Within HSE06, B19 AuTi martensite is found to have an electronic DOS in a window of about ±0.2 eV centered on the Fermi energy of 0.515 states/eV per atom, a spin polarization near E<sub>F</sub> of -18.34 % and a largest local magnetic moment (spin contribution) of 1.122 μB. Experimentally, AuTi (Pmma) has an ordered moment of 0.15 μB (orthorhombic Pmma, for Ti, neutron diffraction). Within LDA, BiU<sub>2</sub>N<sub>2</sub> (I4/mmm, #139) is found to have a net magnetic moment μ of 0.6 μB per atom. A tin dopant on a niobium site in NbAlBa<sub>2</sub>O<sub>6</sub> (Fm-3m, #225) (1 in 4) was studied in r2SCAN, where its lattice constant a equals 7.996 Å, its ⟨d⟩ from the doped site to its 6 NNs equals 2.084 Å and its change in cell volume per atom equals 0.756 %. Within HSE06, GaPd<sub>2</sub>La(11-20) (R-3m, #166) (13.1 Å film) is found to have a work function of 3.7 eV. Cd<sub>2</sub>RaSb<sub>2</sub>(10-11) (P-3m1, #164) (11.1 Å film) was studied in HSE06, where its mean nearest-neighbour (NN) spacing equals 2.993 Å, its extent of the slab's atomic coordinates along the surface normal equals 8.294 Å and its minimum distance between any two atoms equals 2.788 Å. Within HSE06, AgAuK<sub>2</sub>O<sub>4</sub>(010) (Amm2, #38) (8.6 Å film) is found to have a calculated band-gap energy of 1.9 eV. IrTi<sub>2</sub>WO<sub>8</sub> (Cmm2, #35) was studied in HSE06, where its electronic DOS in a window of about ±0.4 eV centered on the Fermi energy equals 0.127 states/eV per atom. Within PBEsol, a platinum dopant on a germanium site in Heusler Co<sub>2</sub>FeGe (Fm-3m, #225) (25% Pt) is found to have a lattice constant a of 5.671 Å, a ⟨d⟩ from the doped site to its 8 NNs of 2.530 Å and a change in cell volume per atom of 1.147 %.